CaC6 in R-3m was studied in r2SCAN+rVV10, where its mean atomic volume equals 10.3 A^3/atom.
thorium monosilicide in Cmcm, no. 63 was studied in r2SCAN, where its mean atomic volume equals 24.4 A^3/atom. Experimentally, ThSi (Pnma) has a volume of 24.08 Å³/atom (diffraction).
K2HfIrO6 in Fm-3m was studied in r2SCAN, where its mean atomic volume equals 12.8 A^3/atom.
Within PBE, Cu2ZnB2S5 in C2221, no. 20 is found to have a mean atomic volume of 15.4 A^3/atom.
Within PBE, manganese trifluoride in Pm-3m, no. 221 is found to have a mean atomic volume of 14.4 A^3/atom. Experiment gives MnF3 (C2/c) a volume of 12.55 Å³/atom (diffraction).
Within r2SCAN, CoNiPt3Cu in P-6, no. 174 is found to have a mean atomic volume of 13.6 A^3/atom.
Within r2SCAN+U, CaCoV2O5 in C2221 is found to have a mean atomic volume of 10.6 A^3/atom.
Within PBE, primitive tetragonal erbium rhodium boride is found to have a mean atomic volume of 11.7 A^3/atom. In the lab, ErRh4B4 (P42/nmc) shows a volume of 11.48 Å³/atom (diffraction).